{"compound": "K2Ge2H4ICl", "space_group": "Pm", "method": "DD-PBE0", "calculated band gap Eg [eV]": 3.96}
{"compound": "Y5Sc3Sb8", "space_group": "R-3m", "method": "HSE06", "calculated band gap Eg [eV]": 0.00}
{"compound": "NbS2", "space_group": "R-3m", "system": "-3% uniaxial strain along [11-20]", "method": "HSE06+D3(BJ)", "calculated band gap Eg [eV]": 0.00, "observed": "unstrained NbS2 (2H, P63/mmc): band gap 0 eV (a metal, no gap)"}
{"compound": "Ag2MnF6", "space_group": "C2/m", "method": "vdW-DF-C09", "calculated band gap Eg [eV]": 1.49}
{"compound": "Ba5Bi2OSe", "space_group": "P4/mmm", "method": "LDA", "calculated band gap Eg [eV]": 0.42}
{"compound": "NbZrSTe3", "space_group": "P3m1", "method": "HSE06", "calculated band gap Eg [eV]": 0.00}
{"compound": "AlGaO3", "space_group": "C2/c", "system": "under biaxial strain of -0.8% in the (001) plane", "method": "DD-r2SCANH", "calculated band gap Eg [eV]": 6.42, "observed": "AlGaO3 (alloy, R-3c): band gap 6.45 eV (film, XPS energy-loss onset)"}
{"compound": "Nb3MoRu2", "space_group": "P4/mmm", "system": "(001)-plane biaxial strain: +2%, cell clamped out of plane", "method": "HSE06", "calculated band gap Eg [eV]": 0.00}
{"compound": "ordered Ba0.5Ca0.5N2", "space_group": "C2", "system": "applied [001]–[010] shear of +4.5%", "method": "HSE06", "calculated band gap Eg [eV]": 0.00}
{"compound": "Sr2IrCoSi2", "space_group": "P-4m2", "method": "HSE06", "calculated band gap Eg [eV]": 0.00}
{"compound": "BeZn2Se2Te", "space_group": "P3m1", "method": "HSE06", "calculated band gap Eg [eV]": 2.34}
{"compound": "Mg2Ir3Ga", "space_group": "R-3m", "system": "using the Mg2Co3Ga cell parameters", "method": "r²SCAN", "calculated band gap Eg [eV]": 0.00}
{"compound": "Ag7Ni", "space_group": "C2/m", "method": "HSE06", "calculated band gap Eg [eV]": 0.00}
{"compound": "Mo3GaC2", "space_group": "P63/mmc", "system": "using the V3GaC2 cell parameters", "method": "PBEsol", "calculated band gap Eg [eV]": 0.00}
{"compound": "AtIBr2", "space_group": "Cmc21", "method": "HSE06+D3(BJ)", "remark": "doubtful: this method may have relaxed the cell to another structure than the given one", "calculated band gap Eg [eV]": 2.19}
{"compound": "Ba2PbTe3", "space_group": "P-3m1", "system": "+1% biaxial strain in the (0001) plane", "method": "PBE0-1/3", "calculated band gap Eg [eV]": 3.25}
{"compound": "MnFeCo3PtNi2", "space_group": "P2/m", "system": "under biaxial strain of +3.6% in the (001) plane", "method": "HSE06", "calculated band gap Eg [eV]": 0.00}
{"compound": "C11H24Cl6Ga2Te2", "space_group": "P-1", "system": "at 1 GPa", "method": "r2SCAN0", "calculated band gap Eg [eV]": 5.99}
{"compound": "C8H20AsLiO4", "space_group": "C2/c", "system": "at 3 GPa", "method": "HSE06+D3(BJ)", "calculated band gap Eg [eV]": 1.14}
{"compound": "Li8TeSe3O16", "space_group": "P2", "method": "evGW0@PBEsol", "calculated band gap Eg [eV]": 5.36}
{"compound": "KAlHfTiO6", "space_group": "F-43m", "method": "TASK", "calculated band gap Eg [eV]": 0.00}
{"compound": "C18H8N4O2", "space_group": "C2/m", "system": "at 2 GPa", "method": "DSH", "calculated band gap Eg [eV]": 3.33}
{"compound": "C5H5Br5", "space_group": "P21/c", "system": "at 2 GPa", "method": "HSE06+D3(BJ)", "calculated band gap Eg [eV]": 4.82}
{"compound": "Co3CuAl2", "space_group": "P3m1", "system": "at 6 GPa", "method": "PBEsol+DMFT", "calculated band gap Eg [eV]": 0.00}
{"compound": "Mg2ZnCdSeTe3", "space_group": "Pm", "method": "HSE06", "calculated band gap Eg [eV]": 2.29}
{"compound": "NdCu2BiO2Se2", "space_group": "P4mm", "method": "HSE06", "remark": "doubtful", "calculated band gap Eg [eV]": 1.35}
{"compound": "Al2Fe3Ge", "space_group": "R-3m", "method": "r²SCAN", "remark": "not the ground state", "calculated band gap Eg [eV]": 0.00}
{"compound": "ZnHg4S2Se3", "space_group": "Imm2", "system": "using the CdHg4S2Se3 cell parameters", "method": "r²SCAN", "calculated band gap Eg [eV]": 0.00}
{"compound": "TaAsP", "space_group": "P2/c", "system": "uniaxial strain ∥ [010]: +0.8%", "method": "PBEsol", "calculated band gap Eg [eV]": 0.00}
{"compound": "TeAsBr", "space_group": "C2/m", "method": "B1WC", "calculated band gap Eg [eV]": 0.93}
{"compound": "Ba2GaSe", "space_group": "Cmcm", "system": "+3% shear strain between [100] and [001]", "method": "LDA", "calculated band gap Eg [eV]": 0.00}
{"compound": "PbNbNO2", "space_group": "P4/mmm", "method": "HSEsol", "calculated band gap Eg [eV]": 0.66}